DFT results

Compound, Symmetry, System, Method, Remark, Result, experiment
GeSnO₄, P2₁/c, -, HSE06, -, computed widest band gap in the vicinity of the Fermi level 2.524 eV; computed HOMO-LUMO gap 2.524 eV, -
Sb4S3Te3, -, "Br substituting for Te (site 1 of 3) in a sheet, 1 in 6", PBEsol, -, computed widest band gap in the vicinity of the Fermi level 0.672 eV; computed HOMO-LUMO gap 0.000 eV, -
Li3FeF6, P-31m, -, SCAN, -, computed widest band gap in the vicinity of the Fermi level 3.492 eV; computed HOMO-LUMO gap 2.646 eV, -
Pb2TiHfO6, Pmm2, "neutral O vacancy (site 4 of 5), 30-atom cell", LDA, -, computed widest band gap in the vicinity of the Fermi level 1.380 eV; computed HOMO-LUMO gap 0.656 eV, -
SnMg₄SiO₈, F4̄3m, "Cd atom occupying a Mg lattice site (Cd(Mg)), sublattice concentration 1/8", PBEsol+D3(BJ), -, computed widest band gap in the vicinity of the Fermi level 2.101 eV; computed HOMO-LUMO gap 2.101 eV, -
4H-SiC, -, "Bi atom occupying a Si lattice site (Bi(Si)) (site 2 of 2), sublattice concentration 1/16", PBE, -, computed widest band gap in the vicinity of the Fermi level 1.257 eV; computed HOMO-LUMO gap 0.000 eV, "undoped SiC (4H, P63mc): band gap = 3.3 eV"
GaAl₃O₆, R3, -, PBE, -, computed widest band gap in the vicinity of the Fermi level 4.869 eV; computed HOMO-LUMO gap 4.869 eV, "GaAl3O6 (alloy, R-3c): band gap = 7.88 eV (film, XPS energy-loss onset)"
LiNaGe₂Si₂N₆, Cm, "C atom occupying a N lattice site (C(N)) (next to 2 Ge), 5.56% C doping", HSE06@PBE, doubtful, computed widest band gap in the vicinity of the Fermi level 2.251 eV, -
Sc2CaSnO6, R3, "Zr substituting for Sc (site 1 of 2), 1 in 8", mBJ, -, computed widest band gap in the vicinity of the Fermi level 4.519 eV; computed HOMO-LUMO gap 0.000 eV, -
rock-salt SrS, -, "Ba atom occupying a Sr lattice site (Ba(Sr)), sublattice concentration 1/16", r2SCAN, -, computed widest band gap in the vicinity of the Fermi level 2.873 eV; computed HOMO-LUMO gap 2.873 eV, undoped SrS (Fm-3m): band gap = 4.1 eV (298 K)
WMoSe2Te2, P3m1, "Bi substituting for Se (site 1 of 4), 1 in 16", HSE06, -, computed widest band gap in the vicinity of the Fermi level 0.246 eV; computed HOMO-LUMO gap 0.000 eV, -
CdMgSSe, P3m1, "neutral vacant Cd site (Va(Cd)), 36 atoms per supercell", PBE, -, computed widest band gap in the vicinity of the Fermi level 1.755 eV; computed HOMO-LUMO gap 0.000 eV, -
Al₅InP₆, P1, -, HSE06@PBE, -, computed widest band gap in the vicinity of the Fermi level 2.465 eV; computed HOMO-LUMO gap 2.465 eV, -
MgZnSiO4, I212121, -, LDA, -, computed widest band gap in the vicinity of the Fermi level 3.388 eV; computed HOMO-LUMO gap 3.388 eV, -
Zn₂SSe, R3m, "neutral vacant Se site (Va(Se)) (site 2 of 2), 32 atoms per supercell", r2SCAN, -, computed widest band gap in the vicinity of the Fermi level 1.650 eV; computed HOMO-LUMO gap 1.650 eV, -
Ge₂SiN₄, Cc, -, PBEsol, -, computed widest band gap in the vicinity of the Fermi level 2.604 eV; computed HOMO-LUMO gap 2.604 eV, -
Zn₅MgO₆, Cm, -, HSE06@PBE, -, computed widest band gap in the vicinity of the Fermi level 2.834 eV; computed HOMO-LUMO gap 2.834 eV, -
γ-LiBO₂, -, "Co atom occupying a B lattice site (Co(B)), sublattice concentration 1/8", r2SCAN, -, computed widest band gap in the vicinity of the Fermi level 3.607 eV; computed HOMO-LUMO gap 1.022 eV, undoped LiBO2 (P21/c): optical gap = 7.56 eV (vacuum-UV transmission cutoff)
RbK₂Cl₃, I4/mmm, "Br atom occupying a Cl lattice site (Br(Cl)) (next to 2 K and 4 Rb), sublattice concentration 1/15", HSE06, -, computed widest band gap in the vicinity of the Fermi level 6.153 eV; computed HOMO-LUMO gap 6.153 eV, -
GeSiO₄, P4̄2₁m, "neutral vacant O site (Va(O)) (next to 1 Ge and 2 Si), 24 atoms per supercell", B3LYP, -, computed widest band gap in the vicinity of the Fermi level 3.991 eV; computed HOMO-LUMO gap 3.991 eV, -
zinc-blende SiGe, -, "neutral Ge on the Si site (Ge(Si)), 32 atoms per supercell", LDA, -, computed widest band gap in the vicinity of the Fermi level 0.436 eV; computed HOMO-LUMO gap 0.436 eV, "Si0.5Ge0.5 (alloy, amorphous): optical gap = 1.45 eV (film, hydrogenated a-Si,Ge:H, about 50 at.% Ge, glow discharge, Tauc plot)"
ScAl3O6, R3, "Cd substituting for Sc, 1 in 4", HSE06, -, computed widest band gap in the vicinity of the Fermi level 6.147 eV; computed HOMO-LUMO gap 0.000 eV; total spin moment per cell 1 Bohr magnetons; maximum spin magnetic moment on a single atom 0.138 Bohr magnetons, -
InGaSSe, P-6m2, "neutral Se vacancy, 32-atom cell", PBE+D3(BJ), -, computed widest band gap in the vicinity of the Fermi level 0.651 eV; computed HOMO-LUMO gap 0.651 eV, -
MgTa2O6, Pmn21, "neutral Mg interstitial, 36-atom cell", r2SCAN, -, computed widest band gap in the vicinity of the Fermi level 3.991 eV; computed HOMO-LUMO gap 0.000 eV, undoped MgTa2O6 (P42/mnm): band gap = 4.28 eV (absorption edge in optical transmission)